Calculations on ZnMnFe₄O₈ [F4̄3m] with HSE06 yield a theoretical energy gap of 1.74 eV.
With r²SCAN+U, we obtain for chromium potassium sulfate (KCr(SO₄)₂) [C2/m] a net magnetization of 0.00 μ_B/atom. Experiment gives KCr(SO4)2 (P-3) a saturation moment per atom of 0.25 μB (powder, 1.8 K, magnetisation against field).
Calculations on weberite-type Na₂MgCrF₇ with r2SCAN (remark: the magnetic order is undecided) yield a largest atom-resolved magnetic moment of 2.40 Bohr magnetons, a saturation magnetic polarisation J_s of 0.26 T and a lowest energy among non-FM spin configurations, referenced to FM of 0.0 meV per magnetic atom.
Calculations on MgPd₂Sn₂ [Pmmn] with r2SCAN yield a crystallographic density D_x of 8.01 g/cc, a formation energy ΔE_cp relative to the most competing phases of -5 meV/atom, a cohesion energy of 3.84 eV per atom and an electronic DOS g(E_F) of 0.29 per eV per atom.
With spin-polarised G₀W₀@r²SCAN, we obtain for CuZnW₂O₈ [P1] (start: r²SCAN) an E(lowest empty d) − E_CBM (G0W0, r2SCAN starting point) of 0.00 eV.
Calculations on Ca4ZrN4 [P-1] with r²SCAN+rVV10 yield a maximum M_2 (longitudinal acoustic mode) of 1.94 10⁻¹⁵ s³/kg, a largest Brillouin scattering figure of merit n⁷p²/ρv of 100 10⁻⁹ m² s/kg, an orientation-averaged dn/dp of 1.76 10⁻³ per GPa and a stress-optical constant C_max of 17.02 per TPa.
Calculations on CeHf₃O₈ [P1̄] with r²SCAN+rVV10 yield a V/N of 12.0 Å^3/atom.
Calculations on D019 Ti₃In [P6₃/mmc] (wavelength: 532, thickness: 10) with PBEsol yield a b* component in CIE L*a*b* color space of 0.0, a C* value in CIELAB colour space of 2, a solar absorptivity of a planar surface of 40 %, a T_vis (daylight, 10 nm thick film) of 21 %, an energy width of the hyperbolic regime of 0.00 eV and a difference in reflectivity between polarization directions at a wavelength of 532 nm of 4 points.
With r2SCAN, we obtain for the (100) surface of YAg4Al2 [I4/mmm] a surface energy σ of 1.23 J m-2.
Calculations on Cu2CdSiTe3S [Cm] with r2SCAN yield a net magnetization of 0.00 μ_B/atom.
With r²SCAN's bands fitted to HSE06's (with spin-orbit coupling), we obtain for Hf₂ZrN₄ [C2/m] (temperature: 600, bands: hse06, carriers: electrons, doping: 19) a bandgap of the input band structure (HSE06 with SOC) of 1.83 eV.
With HSE06, we obtain for orthorhombic gadolinium aluminate (remark: without scattering by spins) an a-axis lattice thermal conductivity at 300 K (BTE, HSE06) of 8.58 W/mK, a κ_lat along the b axis at 300 K from the phonon Boltzmann equation in HSE06 of 10.30 W/mK, a phonon thermal conductivity along c at 300 K from Boltzmann transport calculations with the HSE06 hybrid functional of 10.97 W/mK, an average isotopically pure lattice thermal conductivity at 300 K (BTE, HSE06) of 10.03 W/mK and a BTE-calculated κ_latt in the direction of easiest heat flow at 300 K (DFT-HSE06) of 10.97 W/mK.
With r2SCAN, we obtain for AcPd₂Ge₂ [C2/c] a net magnetization of 0.00 μ_B/atom.
Calculations on SrTi₂Nb₂O₆ [P4/mmm] with r2SCAN yield a heat of formation of -2.87 eV per atom.
Calculations on diplatinum silicide (Pt₂Si) [I4/mmm] with r2SCAN yield a hardening of the highest Raman-active phonon for 1% linear compression of 10.5 cm⁻¹.
With r²SCANh, we obtain for calcite-type gallium borate [R3̄c] a static dielectric constant of 9.7.
With strained cells' levels (r²SCAN, without spin-orbit coupling), we obtain for TiGeO₄ [Cmmm] a deformation potential E_def of the valence band of 0.7 eV.
With r²SCANh, we obtain for orthorhombic lutetium tungstate a theoretical energy gap of 6.05 eV.
Calculations on CuInSiTe₄ [I4̄] (temperature: 300, mass of: Te, mass: 32.1) with Boltzmann equation in r²SCAN, with Te's mass set to 32.1 yield a κ_l,avg (300 K, BTE, r2SCAN, mass of one element modified) of 5.71 W/mK, a largest eigenvalue of κ_lat (r2SCAN, phonon BTE, T = 300 K, one element's mass altered) of 6.58 W/mK, a κ_lat along the lowest-conductivity axis (T = 300 K, BTE, r²SCAN, mass of one atomic species changed) of 5.28 W/mK, a lattice thermal conductivity anisotropy κ_max/κ_min at 300 K with one element's mass changed (BTE, r2SCAN) of 1.25, an orientationally averaged lattice thermal conductivity κ_l at 300 K with monoisotopic elements and mass substitution on one species (Peierls–Boltzmann equation, r2SCAN) of 5.75 W/mK and an average frequency-normalised phonon broadening at 300 K from Boltzmann transport in r2SCAN with a modified mass for one element of 1.99 %.
With r2SCAN, we obtain for the (10-12) surface of Y2NiP2 [P63/mmc] (no spin) a surface energy σ of 1.43 J m-2.
With Boltzmann equation in r²SCAN+U, we obtain for Li₂BiNi₃O₈ [R3̄] (remark: without scattering by spins) a κ_lat anisotropy ratio (max/min) at 300 K from BTE calculations using r2SCAN with a Hubbard U correction of 1.12, a smallest principal value of the lattice thermal conductivity tensor at 300 K from the Boltzmann transport equation with r²SCAN+U of 9.94 W/mK and a κ_l,avg at T = 300 K from r²SCAN+U of 10.33 W/mK.
With an independent-particle absorption spectrum (r²SCAN+rVV10, shifted to HSE06's gap), we obtain for Cu₂ZnSiTeSe₃ [Cm] a theoretical absorption onset relative to the band gap of 0.14 eV, an optical birefringence at 589 nm of 0.241 and an index of refraction at 589 nm of 3.24.
Calculations on a (001) slab of ZrPd₂ [I4/mmm] with r²SCAN+rVV10 yield a surface energy σ of 2.01 J m-2.
With phonons alone in PBEsol, at 300 K, we obtain for Zr4RhSi [I422] an electron mean free path λ (300 K) of 2.5 nm.
Calculations on Cu₃MgV₄O₁₄ [P1] (temperature: 300) with Boltzmann equation in PBEsol (remark: without scattering by spins) yield a directionally averaged lattice thermal conductivity κ_l at 300 K from the phonon BTE with PBEsol force constants of 1.55 W/mK, a lowest directional κ_L at 300 K from the PBEsol phonon Boltzmann transport equation of 0.85 W/mK and a ratio of highest to lowest directional lattice thermal conductivity at 300 K from the Boltzmann transport equation with PBEsol of 2.23.
Calculations on rutile (titanium dioxide) with r²SCAN with independent particles and HSE06's gap, at long wavelengths yield a long-wavelength birefringence in the independent-particle approximation of 0.194 and a static refractive index in the independent-particle approximation of 2.44. Experimentally, it has a size of the birefringence of 0.287 (rutile, at 589 nm) and a refractive index of 2.584 (rutile, at 618 nm).
With r2SCAN, we obtain for a (112̄1) slab of Zr₆CoGa₂ [P6̄2m] a surface energy σ of 1.75 J m-2.
With Boltzmann equation in PET-MAD, on a structure that the potential relaxed and DFT didn't, we obtain for MgSe [F-43m] (temperature: 300, grain: 20) a MLIP-BTE fraction of phonon thermal conductivity arising from intermode tunneling at 300 K of 1.01 %, a four-phonon scattering fraction for heat-carrying phonons at 300 K (BTE, MLIP) of 15.4 %, a cutoff MFP giving half of the total lattice thermal conductivity at 300 K by the BTE with a machine-learned force field of 82.5 nm, an a-axis lattice thermal conductivity at 300 K (BTE, machine-learned potential) of 24.72 W/mK, a MLIP-based phonon thermal conductivity in the b direction at 300 K from Boltzmann transport theory of 24.72 W/mK and a κ_ph ∥ c (300 K, BTE, ML potential) of 24.72 W/mK.
With perturbation theory for the Raman spectrum (r²SCAN, on rev-vdW-DF2's modes), we obtain for tin(II) chloride fluoride (SnClF) [Pnma] an area fraction of the strongest peak in the Raman spectrum of 40 %.
With r²SCAN+U, we obtain for MnIn2F6 [Imma] a net magnetization of 0.00 μ_B/atom.
With the bands' velocities (r²SCAN, with PBEsol's spin-orbit correction), we obtain for Ta₃Mo [Immm] an ω_p (r2SCAN + SOC correction, if any) of 6.03 eV.
With HSE06, we obtain for HfZrO4 [P-4m2] a theoretical energy gap of 5.96 eV.